First-principles data

With HSE06+BSE, we obtain for a two-dimensional crystal of triclinic SrInBF6 (P1, No. 1) (1 layer) a ground-state direct-exciton binding energy of 2.227 eV and a first bright exciton energy EX of 2.159 eV. With r2SCAN+rVV10+SOC, we obtain for the trigonal VHfNbC3 (11-20) surface (P3m1, No. 156) (9.4 Å film) (remark: doubtful: it includes the strain energy of another functional's geometry) a surface energy σ of 3.66 J/m2. Calculations on orthorhombic Al6S2OSe6 (Imm2, No. 44) with MACE-MPA-0 (machine-learned potential) yield a G_VRH of 21.90 GPa, an aggregate Young's modulus Y (VRH) of 53.63 GPa, a maximum zone-centre phonon frequency ω_max of the modelled cell of 926.8 cm^-1, an E_mix (ref. Al2SSe2 and Al2OSe2, both Imm2) of -0.832 meV atom⁻¹, a Hill-averaged Poisson ratio of 0.225 and a longitudinal sound velocity vl (polycrystalline) of 4.361 km s⁻¹. Calculations on a Ni atom occupying a Mn lattice site in cubic VMnFeGa (F-43m, No. 216) (1 in 8) with r2SCAN meta-GGA (remark: doubtful) yield a density of states within about 0.4 eV of the Fermi energy of 0.663 states/eV per atom, a spin polarization P close to the Fermi level of -20.79 %, a net spin magnetization integrated over the cell of 30.16 μB and a largest on-site spin moment of 3.469 μB. With HISS, we obtain for Ti substituting for Sc (site 1 of 3) in Sc3GaAl4N8 (Cm) (1 in 6) a calculated E_gap (HOMO-LUMO) of 2.922 eV, a net spin magnetization integrated over the cell of 1 μB and a largest on-site spin moment of 0.744 μB. Calculations on ZrSnPtSe6 (Cm) with rev-vdW-DF2 yield a volume per atom of 24.0 Å3/atom. Calculations on a Sn atom occupying a Sc lattice site (15-fold site) in hexagonal Sc5Si3 (P63/mcm, No. 193) (1 in 20) with r2SCAN meta-GGA yield a density of states within about 0.4 eV of the Fermi energy of 0.581 states/eV per atom. With rMS-RPBEl, we obtain for a Zn atom occupying a Cu lattice site in tetragonal SrAuCuSi2 (I-4m2, No. 119) (1 in 5) (remark: doubtful: it includes the strain energy of another functional's geometry) a substitutional energy of -0.02 eV. With r2SCAN meta-GGA, we obtain for rhombohedral Pt2NiCu5 (R3m, No. 160) an E_form of -0.04 eV per atom. Calculations on a neutral vacant Zn site in monoclinic Hf4ZnN2 (P21/m, No. 11) (28-atom cell) with r2SCAN meta-GGA yield a mean outward displacement of first-shell atoms from the defect site of -0.112 Å and a maximum host-atom displacement of 0.227 Å. With HSEsol, we obtain for the orthorhombic LaPTe (010) surface (Pnma, No. 62) (8.0 Å film) a calculated Eg^dir of 0.515 eV. With DFT-LDA, we obtain for a P atom occupying a Se lattice site in tetragonal PbSe2 (I4/mcm, No. 140) (1 in 16) (remark: doubtful) a substitutional energy of 0.71 eV. With r2SCAN meta-GGA, we obtain for tetragonal Ce2Cu2In (P4/mbm, No. 127) a ρ of 7.883 g/cc, an average nearest-neighbour interatomic distance of 2.802 Å, a unit cell dimension a of 7.657 Å, a length of lattice vector c of 3.752 Å and an avg. distance from Cu to its 9 NNs of 2.930 Å. In experiments on it, a = 7.737, c = 3.924 Å (polycrystal, X-ray powder diffraction). With r2SCAN+D3(BJ)+SOC, we obtain for the tetragonal HfZr4C4N (110) surface (I4/mmm, No. 139) (9.3 Å film) a density of states within about 0.2 eV of the Fermi energy of 0.157 states/eV per atom. With r2SCAN meta-GGA, we obtain for a neutral Zr vacancy in Hf3Zr3NiSb2 (P31m) (27-atom cell) a density of states within about 0.4 eV of the Fermi energy of 0.778 states/eV per atom. Calculations on a neutral C vacancy (site 5 of 5) in Ti2Zr2MoC5 (R3m) (40-atom cell, from the pure elements) with BEEF-vdW (remark: doubtful: it includes the strain energy of another functional's geometry) yield a formation enthalpy of -0.05 eV. Calculations on the tetragonal ScZn2Ga2 (100) surface (I4/mmm, No. 139) (3.9 Å film) with r2SCAN+rVV10 yield a calculated Eg of 0.00 eV. With GAM, we obtain for Se substituting for C in V4AlC2 (Cmcm) (1 in 12) a density of states within about 0.4 eV of the Fermi energy of 0.711 states/eV per atom. With DFT (PBEsol), we obtain for a neutral vacant Au site (next to 3 Au, 3 In and 5 Ni) in trigonal PdNi3Au3In3 (P3m1, No. 156) (30-atom cell, from the pure elements) a formation enthalpy of 1.76 eV. Calculations on Co3Pd2Ni3 (Pmmm) with DFT (PBEsol) yield a magnetic moment of 1.03 μB/atom. Calculations on triclinic Mn2ZnGa9 (P1, No. 1) (far pair) with DFT (PBEsol) yield a density of states within about 0.4 eV of the Fermi energy of 0.641 states/eV per atom, a spin polarization P close to the Fermi level of -17.40 %, a net spin magnetization integrated over the cell of 6.107 μB, a largest on-site spin moment of 1.701 μB and a pairwise interaction energy ΔE_int (positive = repulsive) of 0.026 eV. With HSE06 hybrid DFT, we obtain for the (110) surface of RhCo2Ni (P4mm) (5.4 Å film) (remark: doubtful: the cells may be in different spin or electronic states, so their differences needn't come from the stated change) a density of states within about 0.2 eV of the Fermi energy of 0.254 states/eV per atom, a spin polarization P close to the Fermi level of 5.32 % and a largest on-site spin moment of 2.252 μB. With DFT (PBEsol), we obtain for a two-dimensional crystal of orthorhombic VTe5 (Cmcm, No. 63) (1 layer) (remark: doubtful) a spin polarization P close to the Fermi level of 54.80 %. With r2SCAN meta-GGA, we obtain for the rutile TiO2 (110) surface (P42/mnm, No. 136) (9.8 Å film) an IP of 7.72 eV. Measurements on the (110) surface of TiO2 (P42/mnm) find an ionisation energy of 8 eV ((110) face). With DFT (PBEsol), we obtain for Sr4PSbICl (P2/m) a conduction-band effective mass of 0.35 m0. With r2SCAN meta-GGA, we obtain for monoclinic Cd3ZnTe4 (Pm, No. 6) a unit cell dimension a of 7.479 Å, a b lattice parameter of 4.540 Å and a length of lattice vector c of 7.895 Å. With r2SCAN meta-GGA, we obtain for an I atom occupying a Te lattice site (next to 3 In, 2 Pb and 1 Th) in monoclinic ThIn2PbTe4 (P2/m, No. 10) (1 in 16) a unit cell dimension a of 8.004 Å, a b lattice parameter of 4.540 Å, a length of lattice vector c of 8.419 Å, a mean dopant-site bond length (CN = 6) of 3.513 Å and a relative change in volume per atom of 0.465 %. With r2SCAN meta-GGA, we obtain for a Sb atom occupying a Nb lattice site in A15 Nb3Au (4.17% Sb) a unit cell dimension a of 5.231 Å, a mean dopant-site bond length (CN = 14) of 3.081 Å and a relative change in volume per atom of 0.873 %. With DFT (PBEsol), we obtain for hexagonal Ti4C3Sb (P63/mmc, No. 194) a density of states within about 0.4 eV of the Fermi energy of 0.403 states/eV per atom. Calculations on the orthorhombic TiMnSb (010) surface (Pnma, No. 62) (7.6 Å film) with DFT (PBEsol) (remark: doubtful) yield a work function φ of 4.22 eV. Calculations on the rhombohedral RhNiCu2 (11-20) surface (R-3m, No. 166) (7.7 Å film) with HSE06 hybrid DFT yield a calculated Eg of 0.00 eV. Calculations on neutral Ga on the In site (site 1 of 2) in triclinic In2Ga5Sb7 (P1, No. 1) (28-atom cell, from the pure elements) with DFT (PBEsol) yield a formation enthalpy of -0.12 eV.